{"compound": "Mg2O(OH)2", "space_group": "P-3m1", "method": "HSE", "calculated smallest direct band-gap energy Eg,dir [eV]": 5.82}
{"compound": "ilmenite BiNaO3", "method": "HSE", "calculated smallest direct band-gap energy Eg,dir [eV]": 2.87, "calculated Eg^SOC [eV]": 2.81, "calculated density [g/cc]": 6.47, "E_compound − E_competing phases [meV atom⁻¹]": -7, "measured": "band gap = 2.6 eV, density = 6.5 g/cm³ (given as relative density)"}
{"compound": "tetragonal GaInHgSe4", "space_group": "I-4, #82", "method": "HSE", "calculated smallest direct band-gap energy Eg,dir [eV]": 1.66}
{"compound": "monoclinic Cu(NH3)2(C2N3)2", "space_group": "P2_1/c, #14", "method": "rev-vdW-DF2", "calculated smallest direct band-gap energy Eg,dir [eV]": 0.98}
{"compound": "orthorhombic PtPb2O4", "space_group": "Pbam, #55", "method": "HSE", "calculated smallest direct band-gap energy Eg,dir [eV]": 1.09}
{"compound": "CaTm2Te4", "space_group": "P2/m", "method": "r²SCANh", "remark": "4f levels left out", "calculated smallest direct band-gap energy Eg,dir [eV]": 1.42, "calculated Eg^SOC [eV]": 1.12}
{"compound": "rhombohedral Ga4CdAs4S", "space_group": "R3m, #160", "method": "HSE", "calculated smallest direct band-gap energy Eg,dir [eV]": 1.13, "calculated Eg^SOC [eV]": 1.02}
{"compound": "InAlN2", "space_group": "Pmc21", "method": "r²SCAN", "calculated smallest direct band-gap energy Eg,dir [eV]": 1.80, "measured": "Al0.5In0.5N (alloy, wurtzite, P63mc): optical gap = 2.56 eV (film, sputtered on sapphire, degenerate n-type 10^20-10^21 cm-3, Burstein-Moss shifted)"}
{"compound": "rhombohedral CaHfB2O6", "space_group": "R-3, #148", "method": "LDA", "calculated smallest direct band-gap energy Eg,dir [eV]": 5.03}
{"compound": "trigonal PtS2", "space_group": "P-3m1, #164", "method": "HSE", "calculated smallest direct band-gap energy Eg,dir [eV]": 2.52, "calculated Eg^SOC [eV]": 2.39, "calculated density [g/cc]": 6.11, "E_compound − E_competing phases [meV atom⁻¹]": -33, "measured": "PtS2 (hexagonal, P-3m1): density = 7.66 g/cm³ (powder); PtS2 (phase not stated): band gap = 1.03 eV (indirect)"}
{"compound": "Mn2TiO4", "space_group": "P4322", "method": "r²SCANh", "calculated smallest direct band-gap energy Eg,dir [eV]": 2.36, "calculated density [g/cc]": 4.58, "E_compound − E_competing phases [meV atom⁻¹]": -1, "measured": "density = 4.49 g/cm³ (α, slowly cooled)"}
{"compound": "tetragonal SnGa4Sb2Te", "space_group": "I-42m, #121", "method": "HSE", "calculated smallest direct band-gap energy Eg,dir [eV]": 0.68}
{"compound": "tetragonal PbGa4Sb2Te", "space_group": "I-42m, #121", "method": "HSE", "calculated smallest direct band-gap energy Eg,dir [eV]": 0.21, "calculated Eg^SOC [eV]": 0.00}
{"compound": "RbV3O8", "space_group": "P21/m", "method": "r²SCAN", "calculated smallest direct band-gap energy Eg,dir [eV]": 2.47}
{"compound": "fresnoite-type TiSr2Si2O8", "method": "HSE", "calculated smallest direct band-gap energy Eg,dir [eV]": 6.18, "calculated Eg^SOC [eV]": 6.08, "calculated density [g/cc]": 3.78, "E_compound − E_competing phases [meV atom⁻¹]": 34}
{"compound": "orthorhombic ScY2N3", "space_group": "Immm, #71", "method": "HSE", "calculated smallest direct band-gap energy Eg,dir [eV]": 1.55, "calculated Eg^SOC [eV]": 1.02}